DFT results

| Compound | Space group | System | Functional | Remark | Result | measured |
|---|---|---|---|---|---|---|
| ScPb₂TaO₆ | Amm2 | neutral vacant Pb site (Va_{Pb}), 30-site supercell | PBE0 | - | theoretical ε(lowest unoccupied) − ε(highest occupied) 2.223 eV | - |
| ordered AlTa₀.₅Nb₀.₅O₄ | Cm | - | SevenNet-l3i5 (machine-learned potential) | doubtful: the cell and its end members may not have kept one structure | energy relative to the composition-weighted average of AlTaO₄ and AlNbO₄ in their Cmc21 forms 1.342 meV/atom | - |
| ZrTiSi4 | C2/m | (110) surface, 3.5 Å film | GGA-PBEsol | - | theoretical electronic band gap 0.00 eV | - |
| ordered In₀.₅Ga₀.₅TlSe₂ | P2/m | - | GGA-PBEsol | - | formation energy per atom -0.44 eV/atom | - |
| CdInAlO₄ | R3m | - | HSE | - | theoretical lowest direct band-gap energy E_dir 2.505 eV | - |
| CaNi₂As₂ | I4/mmm | (1 0 0) slab, 6.2 Å thin film | GGA-PBE | - | theoretical electronic band gap 0.00 eV | bulk CaNi2As2 (I4/mmm): band gap = 0 eV (a metal, no gap) |
| InGa3As3Sb | Cm | - | PET-OMAD-S (machine-learned potential) | - | cell volume per atom 25.5 A^3/atom | - |
| ordered W₀.₅Mo₀.₅S₁.₅Te₀.₅ | P3m1 | - | HSE06@PBE | - | theoretical maximum gap around the Fermi energy 0.915 eV; theoretical ε(lowest unoccupied) − ε(highest occupied) 0.915 eV | - |
| ordered In₀.₈Al₀.₂P₀.₈As₀.₂ | R3m | (11-20) slab, 8.3 Å thin film | GGA-PBE | - | ionization energy 5.39 eV | - |
| ordered AlP₀.₇₅As₀.₂₅ | R3m | - | r²SCAN | - | directional harmonic mean hole mass ⟨1/mh*⟩⁻¹ 0.359 m_e | - |
| CuGa₂SiN₄ | P-6m2 | Al at the Si position (Al_{Si}), 1 of 4 replaced | GGA-PBEsol | - | ΔE_sub 0.05 eV | - |
| ordered TaAs₀.₅P₀.₅ | P-6m2 | (11-20) slab, 6.6 Å thin film | GGA-PBEsol | - | E_vac − EF 4.48 eV | - |
| HfTiNbN₃ | Imm2 | (0 1 0) slab, 8.7 Å thin film | GGA-PBEsol | - | avg. NN distance rNN 2.120 Å; distance between the top and bottom atomic planes of the slab 6.771 Å; minimum atomic pair distance r_min 2.069 Å | - |
| B₄PN₃ | P-43m | - | GFN1-xTB (tight binding) | doubtful | average electron effective mass 0.51 m_e | - |
| ordered W₀.₅Mo₀.₅Te₂ | P-3m1 | neutral Mo interstitial (Moᵢ), 36-atom host supercell, chemical potentials taken from the elemental phases | GGA-PBE | doubtful: it includes the strain energy of another functional's geometry | defect formation energy 3.44 eV | - |
| ZrSn2GeO8 | Pm | - | GGA-PBEsol | - | directional harmonic mean hole mass ⟨1/mh*⟩⁻¹ 1.580 m_e; energy relative to the composition-weighted average of Sn₃GeO₈ and Zr₃GeO₈ in their P2/m forms 3.697 meV/atom | - |
| Bi2Ti4O11 | C2/m | Sb substituting for Bi, 1 in 4 | GGA-PBE | - | theoretical maximum gap around the Fermi energy 2.199 eV; theoretical ε(lowest unoccupied) − ε(highest occupied) 2.199 eV | undoped Bi2Ti4O11 (monoclinic, C2/c): optical gap = 3.24 eV (powder, UV-Vis diffuse reflectance) |
| ZnCoBr₄ | - | sheet | WC | - | largest single-site spin moment (m_max) 2.468 μB | - |
| rutile SnO2 | P42/mnm | (001) surface, 6.4 Å film | HSE06@PBE | - | theoretical electronic band gap 2.49 eV | bulk SnO2 (rutile, P42/mnm): band gap = 3.7 eV |
| rock-salt AgCl | - | - | GGA-PBEsol | - | a-axis length 5.447 Å | a = 5.545 Å (rock salt, 293 K) |
| CrCo₃S₄Br₄ | - | sheet | GGA-PBEsol | doubtful | E_vac − EF 5.77 eV | - |
| ordered In₀.₄Al₀.₂Ga₀.₄As₀.₈Sb₀.₂ | Cm | - | r²SCAN | - | average electron effective mass 0.04 m_e | - |
| α-Zr | P63/mmc | neutral Zr interstitial, 36-atom cell, from the pure elements | MEAM (force field) | - | defect formation energy 5.63 eV | - |
| ordered Mg₀.₅Zn₀.₅Se | P3m1 | neutral Zn interstitial (Znᵢ), 36-site supercell | GGA-PBEsol | - | largest displacement of a host atom 0.101 Å | - |
| BaSrZrRuO₆ | F-43m | - | MACE-MPA-0 (machine-learned potential) | - | shear sound speed (polycrystalline) 3.534 km/s; ΘD (elastic) 487.9 K | - |
| FePb₂TaO₆ | Fm-3m | - | BLYP | - | net spin moment 0.50 μ_B/atom | - |
| TaVN₂ | Imm2 | (1 0 0) slab, 4.3 Å thin film | GGA-PBE | - | avg. NN distance rNN 2.027 Å; distance between the top and bottom atomic planes of the slab 2.786 Å; minimum atomic pair distance r_min 1.967 Å | - |
| BiSbTe₃ | - | Se at the Te position (Se_{Te}) (next to 2 Bi and 1 Sb) in a sheet, 1 of 12 replaced | GGA-PBE | doubtful | E_vac − E_CBM 4.53 eV | - |
| Fe₃Pt₃Pd₂Ni₄ | Pmm2 | Mn at the Ni position (Mn_{Ni}) (site 4 of 4), 12.5% Mn-doped | GGA-PBE | - | a-axis length 3.775 Å; unit cell dimension b 3.803 Å; c lattice constant 11.18 Å; mean distance between the dopant and its 12 nearest neighbours 2.690 Å; relative change in mean atomic volume 0.863 % | - |
| zinc-blende Si₀.₅Ge₀.₅ | F-43m | (1 1 0) slab, hydrogen-terminated film, 21.8 Å thick | GGA-PBE | - | film thickness t between the outermost non-hydrogen atom centers 19.76 Å; shortest distance between non-H atoms 2.409 Å | - |
| GaAl₂Sb₃ | Imm2 | (0 1 0) slab, 19.8 Å thin film | TPSS | - | E_vac − E_CBM 4.05 eV | - |
| CuAlAsBr | I2₁2₁2₁ | (001) biaxial strain ε∥ = -1.6%, ordered-cell indexing | GGA-PBE | - | theoretical maximum gap around the Fermi energy 0.942 eV; theoretical ε(lowest unoccupied) − ε(highest occupied) 0.942 eV | - |